Q: What does MACE-MPA-0 (machine-learned potential) give for Fe1 Ga1 Ni1 Pt1 [F-43m, cubic]?
A: The atomic volume is 13.6 Å³/atom.

Q: What does vdW-DF-cx give for face-centered cubic gold?
A: The atomic volume is 17.2 Å³/atom.
As measured, it has a volume of 16.88 Å³/atom (293 K, diffraction).

Task: estimate the rev-vdW-DF2 result for Bi1 Ge2 Sb3 Te8 [Pm, monoclinic] (biaxial ε_∥ = -2%, (001) plane).
Answer: atomic volume 31.0 Å³/atom

Q: What does DFT-PBE give for Ba1 Hf2 O6 Sr1 [Fm-3m, cubic]?
A: The atomic volume is 14.6 Å³/atom.

Task: estimate the rev-vdW-DF2 result for PtTe2 [P-3m1].
Answer: atomic volume 26.3 Å³/atom
As measured, it has a volume of 24.43 Å³/atom (diffraction).

Task: estimate the DFT-r2SCAN result for Sn2Si4C3Ge3 [P3m1].
Answer: atomic volume 17.6 Å³/atom

Q: What does DFT-PBE give for In3GaTe2Se2 [F222] (-1.5% biaxial strain in the (010) plane)?
A: The atomic volume is 29.8 Å³/atom.

Task: estimate the DFT-PBEsol result for Hf1 Ti3 [P-6m2, hexagonal].
Answer: atomic volume 18.0 Å³/atom

Q: What does revPBE+D3(BJ) give for BiTeCl [P63mc] (-1% biaxial strain in the (0001) plane)?
A: The atomic volume is 31.3 Å³/atom.

Task: estimate the GFN1-xTB (tight binding) result for Al1 As1 In1 P1 [R3m, rhombohedral].
Answer: atomic volume 23.6 Å³/atom

Q: What does PBE+U give for Ca2 Gd1 O6 Ta1 [P2_1/c, monoclinic]?
A: The atomic volume is 13.6 Å³/atom.

Q: What does PW91 give for bismuth oxytelluride [I4/mmm, tetragonal]?
A: The atomic volume is 20.7 Å³/atom.

Q: What does DFT-PBEsol give for Cu1 Ni2 Ru2 [C2/m, monoclinic]?
A: The atomic volume is 11.9 Å³/atom.

Q: What does DFT (LDA) give for zinc-blende indium(III) antimonide [F-43m, cubic]?
A: The atomic volume is 34.0 Å³/atom.
Measurements on it find a volume of 34.12 Å³/atom (diffraction).

Task: estimate the DFT-PBE result for AgBiO2 [P63/mmc].
Answer: atomic volume 18.9 Å³/atom

Q: What does SevenNet-0 (machine-learned potential) give for Mn1 Ni1 Rh1 Sn1 [F-43m, cubic] (at a pressure of 15 GPa)?
A: The atomic volume is 13.8 Å³/atom.

Task: estimate the revPBE+D3 result for Bi2 S3 Sb2 Se3 [R3m, rhombohedral] ([1-100] axis strained uniaxially by +1.5%).
Answer: atomic volume 26.7 Å³/atom

Task: estimate the DFT (LDA) result for As1 P1 Pb1 Si1 [R3m, rhombohedral] (at a pressure of 8 GPa).
Answer: atomic volume 20.3 Å³/atom

Task: estimate the DFT-PBEsol result for VSiC2 [P63mc] (-1.5% uniaxial strain along [1-100]).
Answer: atomic volume 10.7 Å³/atom

Task: estimate the DFT-PBEsol result for Cd1 Mg2 S4 Zn1 [P4mm, tetragonal].
Answer: atomic volume 17.7 Å³/atom

Q: What does DFT-PBE give for Ag1 Cu2 Ti1 [F-43m, cubic]?
A: The atomic volume is 14.6 Å³/atom.

Q: What does DFT-PBE give for CuO [P42/mmc] (-1% uniaxial strain along [100])?
A: The atomic volume is 11.2 Å³/atom.
As measured, unstrained CuO (C2/c) has a volume of 9.85 Å³/atom (diffraction).

Task: estimate the rigid-ion Morse (force field) result for α-quartz SiO2 [P3221] (at 1.5 GPa).
Answer: atomic volume 12.2 Å³/atom
Experimentally, SiO2 (P3221) at ambient pressure has a volume of 12.58 Å³/atom (298 K, diffraction).

Task: estimate the PET-OMAD-S (machine-learned potential) result for Ge2 Hf1 Si2 Ti3 [Pm, monoclinic] ([100] axis strained uniaxially by -1%).
Answer: atomic volume 15.6 Å³/atom